orthorhombic tridymite (SiO2) (#20) (-2.4% (100) biaxial strain) was studied in PBEsol, where its lattice parameter a equals 4.943 Å, its lattice parameter b equals 8.662 Å, its c lattice constant equals 8.118 Å, its density ρ equals 2.296 g/cm³, its avg. NN distance rNN equals 1.613 Å and its distance from silicon to the closest atom in its first coordination shell equals 1.605 Å. Experiment gives SiO2 (C2221) a = 5.034, b = 8.755, c = 8.212 Å (diffraction, on the paper's own axes). Experiment gives unstrained SiO2 (α-tridymite, C2221) a density of 2.26 g/cm³ (natural mineral).
Ta3Mo2VC6 (Pm) (-4.5% biaxial strain in the (100) plane) was studied in PBE, where its lattice parameter a equals 5.637 Å, its lattice parameter b equals 2.968 Å, its c lattice constant equals 7.245 Å, its density ρ equals 11.75 g/cm³, its avg. NN distance rNN equals 2.108 Å and its distance from carbon to the closest atom in its first coordination shell equals 2.044 Å.
strontium lead neodymium oxide (SrPbNd4O8) (#38) (+3% (010) biaxial strain) was studied in PBE, where its lattice parameter a equals 11.79 Å, its lattice parameter b equals 3.483 Å, its c lattice constant equals 12.00 Å, its density ρ equals 6.740 g/cm³, its avg. NN distance rNN equals 2.372 Å and its distance from lead to the closest atom in its first coordination shell equals 2.361 Å.
Within PBEsol, Pb2SnTiO6 (P4mm) (started as P4mm) is found to have a lattice parameter a of 5.616 Å, a c lattice constant of 4.177 Å, a density ρ of 8.534 g/cm³, an avg. NN distance rNN of 2.047 Å and a minimum distance from Pb to any other atom of 2.543 Å.
La5N4Sb (#12) (-1.5% (010) biaxial strain) was studied in PBEsol, where its lattice parameter a equals 12.12 Å, its lattice parameter b equals 3.725 Å, its c lattice constant equals 10.71 Å, its density ρ equals 6.722 g/cm³, its avg. NN distance rNN equals 2.536 Å and its distance from nitrogen to the closest atom in its first coordination shell equals 2.388 Å.
barium calcium vanadium oxide (Ba4CaV5O15) (#83) was studied in PBE+U, where its lattice parameter a equals 8.845 Å and its c lattice constant equals 4.018 Å.
intermetallic RuCoPtAg (#47) (pressurized to 3 GPa) was studied in PBEsol, where its lattice parameter a equals 3.723 Å, its lattice parameter b equals 3.813 Å, its c lattice constant equals 3.897 Å, its density ρ equals 13.90 g/cm³, its avg. NN distance rNN equals 2.665 Å and its distance from ruthenium to the closest atom in its first coordination shell equals 2.665 Å.
strontium titanium manganese oxide (Sr2TiMnO6) (#225) was studied in PBEsol (remark: not the ground state), where its lattice parameter a equals 7.659 Å, its density ρ equals 5.530 g/cm³ and its avg. NN distance rNN equals 2.056 Å.